At the PBEsol level, Al$_4$N$_3$P [P3m1] shows a K$_0$ of 151 GPa.
According to PBEsol, Bi$_2$S$_2$Te [I4/mmm] (remark: without LO-TO splitting) has a highest Γ-point phonon frequency of 288 cm^-1.
At the OFR2 level, Sc2HfAu [P4/mmm] shows a V/N of 20.8 Å³ per atom.
According to PBEsol+SOC, Mn2AlB2 MAB phase [Cmmm] (+2% uniaxial strain along [100]) has a mean density of states in a window of roughly ±0.2 eV centred on E$_F$ of 0.560 states/eV per atom, a maximum local spin moment of 0.400 μB and a maximum absolute local orbital moment of 0.002 μB. In the lab, unstrained Mn2AlB2 (Cmmm) shows an ordered moment of 0.71 μB (for Mn, 1.6 K, neutron powder diffraction).
According to WC, β-mercury sulfide (+3.6% [110]/[001] shear strain) has a computed VBM–CBM gap of 0.00 eV. In the lab, HgS (F-43m) shows an optical gap of 0.54 eV (film, absorption edge from transmission and reflection).
According to SG4, Zn$_4$PbTe$_5$ [Imm2] has a V/N of 30.7 Å³ per atom.
At the BEEF-vdW level, CuTi$_3$ [Pm$\bar{3}$n] shows a V/N of 15.7 Å³ per atom. Measurements on CuTi3 (P4/mmm) find a volume of 15.53 Å³/atom (diffraction).
At the PET-MAD-S 1.6 (machine-learned potential) level, InLu$_3$S [Pm$\bar{3}$m] shows a K$_0$ of 84 GPa.
According to r2SCAN, Al$_2$Au$_2$Se$_3$Te [C2] (pressurized to 4 GPa) has a total (electronic + ionic) dielectric constant of 13.6.
According to LDA, Pd5AgS [P4/mmm] (remark: doubtful) has a mean density of states in a window of roughly ±0.2 eV centred on E$_F$ of 0.523 states/eV per atom.
According to PBEsol, Ba$_4$SeS$_5$ [Cm] has a K$_0$ of 40 GPa.
At the v2-sregTM level, Cu$_2$Ni [P$\bar{6}$2m] shows a computed VBM–CBM gap of 0.00 eV.
At the r2SCAN level, lithium orthotantalate (Li$_3$TaO$_4$) [C2/m] ((001) biaxial strain, ε = -3%) shows a strain energy of 13.92 meV per atom and an average in-plane stress (σ$_{xx}$ + σ$_{yy}$)/2 (tensile > 0) of -8.286 GPa.
At the WC level, ZnLaSi [P4/nmm] shows a mean density of states in a window of roughly ±0.2 eV centred on E$_F$ of 0.921 states/eV per atom.
According to r2SCAN, Cr$_3$Ge [Pm$\bar{3}$n] (-4.5% biaxial (111) strain at constant perpendicular cell length) has a mean density of states in a window of roughly ±0.2 eV centred on E$_F$ of 0.655 states/eV per atom, a strain energy of 99.55 meV per atom and an average in-plane stress (σ$_{xx}$ + σ$_{yy}$)/2 (tensile > 0) of -33.71 GPa.
According to r2SCAN, LaRhPoO6 [P312] has a computed VBM–CBM gap of 0.81 eV.
At the MS0 level, La$_5$P$_4$As [Immm] (remark: doubtful: the gap is so narrow that the bands may be crossed or inverted) shows a computed VBM–CBM gap of 0.13 eV.
At the PBEsol level, Cu$_2$Sr [P6/mmm] shows a lowest Γ-point phonon frequency excluding acoustic modes (imaginary reported as negative) of 121.0 cm^-1, an e-ph resistivity at 300 K (I ∥ ab) of 6.396 uOhm cm, a phonon-limited electrical resistivity ρ$_c$ at 300 K of 11.65 uOhm cm, an electron-phonon interaction constant lambda of 0.184 and an average distance an electron travels between collisions at 300 K of 19.94 nm.
According to r2SCAN, ZrMg$_2$S$_2$O$_2$ [Cm] has a density of 3.173 g/cc, a mean nearest-neighbour (NN) spacing of 2.122 Å, a unit-cell edge length a of 12.93 Å, a b lattice parameter of 3.552 Å, a c of 5.578 Å and a lattice angle β of the conventional cell of 105.4 deg.
At the rSCAN level, ZrHfS3Te [P3m1] (+1% biaxial strain in the (0001) plane) shows a mean density of states in a window of roughly ±0.2 eV centred on E$_F$ of 0.201 states/eV per atom.
According to rVV10, GaIn$_3$Se$_4$ [R3m] (under uniaxial strain of -1.6% in the [11$\bar{2}$0] direction) has a V/N of 29.2 Å³ per atom.
At the PBEsol level, Au$_2$Ca$_4$AsP [P2/m] shows a V/N of 25.8 Å³ per atom.
At the HSE06 level, Ba$_4$SiGeO$_8$ [Pmn2$_1$] (pressurized to 4 GPa) shows a computed VBM–CBM gap of 6.38 eV.
According to r2SCAN+D3(BJ), rhombohedral Bi2Te3 [R-3m] (+1.5% uniaxial strain along [11-20]) has a c of 31.17 Å, a density of 7.574 g/cc, a mean nearest-neighbour (NN) spacing of 3.097 Å, a smallest first-neighbour distance of bismuth of 3.058 Å, a longest Bi–neighbour distance in the first coordination sphere of 3.262 Å and a mean ε$_{trans}$ of -0.527 %. Experimentally, unstrained Bi2Te3 (rhombohedral, R-3m) has a = 4.38, c = 30.5 Å and a density of 7.7 g/cm³ (293 K).